HSEsol run on Al4NAs3 (Amm2) (remark: without LO-TO splitting) finished: ω_max(Γ) = 570 1/cm
MACE-MPA-0 (machine-learned potential) run on Ti2TaNb3 (P3m1) finished: mean atomic volume = 18 Å³ per atom
SOGGA11-X run on YAgO2 (P63/mmc) finished: calculated band gap = 5.9 eV
LDA run on Y2Pd2Ge (Immm) finished: DOS within ~0.2 eV of E_F = 0.649 states/eV per atom
HSE06 run on Ti2Nb3 (R-3m) finished: calculated band gap = 0.0 eV
HSE06 run on BaIrPdO6 (P312), -0.8% biaxial strain in the (0001) plane finished: calculated band gap = 1.5 eV
HSE06 run on Sr2HfSe4 (Pbam), on the lattice of Sr2HfS4 finished: calculated smallest valence-to-conduction band gap at the same k-point = 1.552 eV
r2SCAN+rVV10 run on MnFeNi4Cu2N2 (I4/mmm) (remark: not the ground state) finished: calculated band gap = 0.0 eV
PET-OMat-S+D3(BJ) (machine-learned potential) run on MgZn2Se2Te (P3m1) finished: average κ_L at 300 K = 6.057 W/(m·K), phonon thermal conductivity κ_ph in the plane normal to c at 300 K = 6.443 W/(m·K), c-axis lattice thermal conductivity at 300 K = 5.284 W/(m·K), mean κ_lat of the monoisotopic crystal at T = 300 K = 6.266 W/(m·K)
BLYP run on PoAlGaTe4 (I-4) finished: calculated band gap = 1.3 eV
OFR2 run on MgPt2Ga (P4/mmm) (remark: doubtful) finished: ⟨v_F⟩ = 10.18 10⁵ m/s
vdW-DF-cx run on Mn3Si (Fm-3m), -3.6% uniaxial strain along [001] finished: net magnetic moment μ = 0.3 μB per atom
PET-OMAD-S (machine-learned potential) run on chalcopyrite ZnGeSb2 (I-42d), -3% biaxial strain in the (001) plane finished: lowest optical phonon frequency at Γ (imaginary shown as negative) = 48.04 1/cm
GAM run on RuGe2 (I4/mcm) finished: DOS within ~0.4 eV of E_F = 0.579 states/eV per atom
BEEF-vdW run on ZrGa (P4/mmm) finished: DOS within ~0.2 eV of E_F = 0.678 states/eV per atom, ⟨v_F⟩ = 5.434 10⁵ m/s, Drude plasma energy ħω_p averaged over directions = 5.750 eV, in-plane Drude plasma frequency = 6.229 eV, intraband plasma energy for polarisation parallel to the c axis = 4.644 eV, ρ × λ (directional average) = 9.463 10⁻¹⁶ Ω m²
r2SCAN run on Sc2GaAlN4 (P4/mmm), -1.2% biaxial strain in the (001) plane finished: E_strain = 4.392 meV/atom, average in-plane stress (tensile positive) = -5.631 GPa
PBEsol run on Cu2GaZn3 (P-4m2) finished: intrinsic resistivity at 300 K = 6 μΩ cm
r2SCAN+D3(BJ) run on Zn2Ge (Fm-3m) finished: DOS within ~0.2 eV of E_F = 0.175 states/eV per atom, ⟨v_F⟩ = 10.47 10⁵ m/s
SevenNet-l3i5 (machine-learned potential) run on BaIrF6 (R-3m), +1.5% biaxial strain in the (11-20) plane finished: lowest optical phonon frequency at Γ (imaginary shown as negative) = 19.52 1/cm
HSE06 run on Ag2ScInS4 (I-4) finished: ΔH_f = -0.9 eV per atom
SevenNet-0 (machine-learned potential) run on Mg3ZnSe4 (I-42m) finished: lowest optical phonon frequency at Γ (imaginary shown as negative) = 79.20 1/cm
HSE06 run on Ta2Sn (I4/mmm) (remark: without LO-TO splitting) finished: ω_max(Γ) = 200 1/cm
HSE12s run on B31 NiSi (remark: doubtful: it relaxed to a cell whose proportions differ from the given one's by over 8%) finished: mean atomic volume = 12 Å³ per atom [measured: volume 12.15 Å³/atom (diffraction)]
PBEsol run on VRu5 (Cmmm), on the lattice of VNi5 finished: DOS within ~0.2 eV of E_F = 0.805 states/eV per atom
optB88-vdW run on Zr3InB (Pm-3m) finished: DOS within ~0.2 eV of E_F = 0.627 states/eV per atom
LDA run on Be2Zn (Fd-3m) finished: mean atomic volume = 9 Å³ per atom
r2SCAN run on YScAg2S4 (Cmm2) finished: directionally averaged hole effective mass (harmonic mean) = 0.624 m_e, largest normal-mode wavenumber at the simulation cell's Brillouin-zone center = 318.9 1/cm, mixing energy relative to YAgS2 and ScAgS2 in the P-421m structure = 4.942 meV/atom
r2SCAN run on VPtSSe3 (Pm) (remark: doubtful: it includes the strain energy of another functional's geometry) finished: ΔH_f = -0.6 eV per atom
rSCAN run on Na2MgZrSe4 (P2/m) finished: calculated band gap = 1.0 eV
PBEsol run on MnSiO3 (R-3) finished: highest spin moment of any atom = 4.093 Bohr magnetons
PET-OMat-S (machine-learned potential) run on VNi (Pm-3m) finished: ΔH_f = 0.0 eV per atom
r2SCAN run on In4PAsSb2 (Pmm2), +0.5% biaxial strain in the (001) plane finished: E_strain = 0.335 meV/atom, average in-plane stress (tensile positive) = 0.350 GPa